Calculated properties

[DFT (PBE)] WNbCN in Pmm2, neutral tungsten vacancy, 32-atom cell: average outward displacement of the defect's nearest neighbors = 0.122 Å, maximum host-atom displacement = 0.146 Å
[DFT (PBE)] L11 PtCo in R-3m, (10-10) face, 3.9 Å film: surface energy γ = 1.86 J/m²
[DFT (PBEsol)] ZnMg4O5 in Immm, (010) face, 6.3 Å film: mean nearest-neighbour distance = 2.096 Å, z_max − z_min of the slab's atomic positions = 4.304 Å, shortest interatomic contact = 2.069 Å
[PBE+U] Cr2CdS4 thiospinel: computed largest gap near E_F = 1.202 eV, computed energy of the lowest unoccupied state relative to the highest occupied state = 1.202 eV [measured: optical gap 1.57 eV (spinel, optical measurements)]
[DFT (PBE)] NbC in P63/mmc, neutral hydrogen in an interstitial position, 36-atom cell, Nb-rich: formation energy = 1.02 eV
[rev-vdW-DF2] PbPTe3 in R-3, freestanding sheet, 2 layers: cleaving energy = 0.27 J/m²
[DFT-LDA] Al2GaIn2As5 in R3m, (11-20) face, 8.3 Å film (remark: doubtful: it includes the strain energy of another functional's geometry): surface energy γ = 0.73 J/m²
[DFT (PBEsol)] ZrTi5N6 in C2/m, (100) surface, 12.8 Å film: mean nearest-neighbour distance = 2.077 Å, z_max − z_min of the slab's atomic positions = 10.88 Å, shortest interatomic contact = 2.011 Å
[DFT (PBEsol)] WMoS2Te2 in Cm, sheet, 2 layers: workfunction = 3.28 eV
[DFT (PBE)] Au2RbCs in P4/mmm (remark: doubtful: it includes the strain energy of another functional's geometry): enthalpy of mixing ΔH_mix from the Pm-3m end members CsAu and RbAu = 5.122 meV/atom
[revTPSS] Yb4S3O in Pm-3m: m_e* = 0.35 m_e
[PET-OMat-S (machine-learned potential)] InSc4N5 in R-3m: c44 = 106.3 GPa
[bond-order (force field)] Cd4TeSe3 in P-43m: θ_D from elastic constants = 181.6 K
[r2SCAN meta-GGA] Ti2AlCuO6 in R3, neutral aluminum vacancy, 40-atom cell, from the pure elements (remark: doubtful: it includes the strain energy of another functional's geometry): formation energy = 6.37 eV
[r2SCAN meta-GGA] GaAs, (110) face, 10.2 Å film: computed band gap = 1.13 eV [measured: bulk GaAs (zincblende, F-43m): band gap 1.4 eV]
[DFT (PBE)] Al6Co in C2/m, (001) face, 6.3 Å film: surface energy γ = 0.89 J/m²
[DFT-LDA] NaCl-type InP (remark: doubtful): N(E) within ~0.4 eV of E_F = 0.504 states/eV per atom
[r2SCAN meta-GGA] antifluorite K2Se in Fm-3m (remark: doubtful: it includes the strain energy of another functional's geometry): formation energy per atom = -1.27 eV atom⁻¹ [measured: formation enthalpy -394 kJ/mol (298 K, thermochemical tables)]
[rVV10] Zn2PBr in R3m, freestanding sheet, 4 layers: workfunction = 4.28 eV
[DFT (PBE)] zincblende SiGe: ρ = 3.808 g/cm^3, mean nearest-neighbour distance = 2.425 Å, mean bond length at the Si site for 4-fold coordination = 2.425 Å, mean bond length at the Ge site for 4-fold coordination = 2.425 Å
[rev-vdW-DF2] karrooite (Ti2MgO5) in Cmcm, (001) face, 10.1 Å film (remark: doubtful: it includes the strain energy of another functional's geometry): surface energy γ = 1.34 J/m²
[DFT (PBE)] AlIn2GaO6 in P-6m2, Sn substituting for In, 1 in 6: computed largest gap near E_F = 1.391 eV, computed energy of the lowest unoccupied state relative to the highest occupied state = 0.000 eV
[DFT (PBE)] RhCo4Ni2 in R3m: N(E) within ~0.2 eV of E_F = 1.253 states/eV per atom, degree of spin polarisation around E_F = -62.80 %, max. atomic spin moment m_s = 1.870 μ_B
[r2SCAN meta-GGA] BiSb3S3Te3, freestanding sheet: lattice parameter along the a axis = 4.134 Å, b lattice parameter = 7.243 Å, geometric thickness (center to center of the outermost atoms) = 7.039 Å
[PET-MAD-S 1.6 (machine-learned potential)] Al2Ga3InP2As4 in P1: formation energy per atom = -0.50 eV atom⁻¹
[DFT-LDA] InSb, (110) face, 9.3 Å film (remark: doubtful: it includes the strain energy of another functional's geometry): surface energy γ = 0.54 J/m²
[optB88-vdW] AlInO3 in R3c, (11-20) face, 7.7 Å film: conduction band minimum below the vacuum level = 5.01 eV
[DFT-LDA] WSeTe in P-3m1, sheet, 2 layers: conduction band minimum below the vacuum level = 3.59 eV
[r2SCAN meta-GGA] PbSn3S4 in Pm-3m: longitudinal wave speed c_L in a polycrystal = 4.218 km/s, transverse wave speed c_T in a polycrystalline solid = 2.369 km/s, θ_D from elastic constants = 268.2 K
[HSE06@PBE] Janus SnSSe in P3m1: computed band gap = 1.41 eV [measured: SnSSe (alloy, P-3m1): band gap 1.59 eV (nanostructure, diffuse reflectance)]
[HSE06 hybrid DFT] LaSb, thin (001)-oriented layer, about 13 Å thick, with Sc for the outermost La: workfunction = 4.69 eV
[DFT (PBEsol)] In3Al2P5 in I-4m2 (remark: doubtful): low-frequency dielectric constant = 12.5